Simulation summary

When 2H-VTe2 is calculated with r2SCAN+rVV10, the mean atomic volume is 26 Å^3/atom. In the lab, VTe2 (C2/m) shows a volume of 24.47 Å³/atom (diffraction). We ran DFT-HSE06 on TaMnIrAl (F-43m) (uniaxially strained by -0.75% along [111]) and found that its mean atomic volume is 14 Å^3/atom. When Cu2ZnSnS2TeSe (Cm) is calculated with DFT-PBEsol, the mean atomic volume is 22 Å^3/atom. We ran DFT-r2SCAN on GaSb (Fm-3m) and found that its mean atomic volume is 24 Å^3/atom. When LiInSSe (I2_12_12_1) is calculated with DFT-r2SCAN, the mean atomic volume is 24 Å^3/atom. When HfPdZn2 (P4/mmm) is calculated with HISS, the mean atomic volume is 17 Å^3/atom. When LaNbO4 (F-43m) is calculated with r2SCAN+D3(BJ)-ATM, the mean atomic volume is 36 Å^3/atom. Experiment gives LaNbO4 (C2/c) a volume of 13.85 Å³/atom (diffraction). When ordered Na0.5K0.5H (R3m) is calculated with DFT-PBEsol, the mean atomic volume is 18 Å^3/atom. We ran DFT-PBEsol on KBaI3 (Cmcm) and found that its mean atomic volume is 46 Å^3/atom. When SrAsH (P21/m) (+0.8% biaxial strain in the (010) plane) is calculated with PET-OMAD-S (machine-learned potential), the mean atomic volume is 22 Å^3/atom. When Sr2ZnCuO4 (Amm2) is calculated with BLYP (remark: doubtful), the mean atomic volume is 15 Å^3/atom. We ran HSE12s on MnPtNi4 (Cmmm) (uniaxially strained by -0.75% along [100]) and found that its mean atomic volume is 13 Å^3/atom. When CsKAuP (P2_1/m) (under 2 GPa pressure) is calculated with DFT-r2SCAN, the mean atomic volume is 29 Å^3/atom. When LiCa2PSe (P4/mmm) is calculated with MACE-MPA-0 (machine-learned potential), the mean atomic volume is 26 Å^3/atom. When CoZn (Pm-3m) is calculated with HISS (remark: doubtful), the mean atomic volume is 14 Å^3/atom. When Ta2NbAsP2 (Cc) is calculated with r2SCAN+SOC, the mean atomic volume is 16 Å^3/atom. When CrCo2Al (Fm-3m) is calculated with DFT-HSE06, the mean atomic volume is 11 Å^3/atom. We ran DFT-r2SCAN on ordered In0.4Ga0.6P0.6As0.4 (R3m) and found that its mean atomic volume is 23 Å^3/atom. When 1T-TaS2 (P-3m1) (+2.4% uniaxial strain along [11-20]) is calculated with optB88-vdW, the mean atomic volume is 20 Å^3/atom. In experiments on unstrained TaS2 (Fmm2), the volume is 35.06 Å³/atom (diffraction). We ran r2SCAN+SOC on Ni3In2Sn (P6/mmm) and found that its mean atomic volume is 17 Å^3/atom. We ran HSEsol on Al3B2P3As2 (R3m) and found that its mean atomic volume is 17 Å^3/atom. When SrCdCu4O6 (Pmm2) is calculated with MACE-MPA-0 (machine-learned potential), the mean atomic volume is 13 Å^3/atom. When MgLiCuSnS4 (I-4) (biaxial ε∥ = +2%, (001) plane) is calculated with DFT-HSE06, the mean atomic volume is 22 Å^3/atom. We ran DFT (LDA) on KBiS2 (P-3m1) and found that its mean atomic volume is 26 Å^3/atom. In the lab, KBiS2 (R-3m) shows a volume of 27.18 Å³/atom (293 K, diffraction).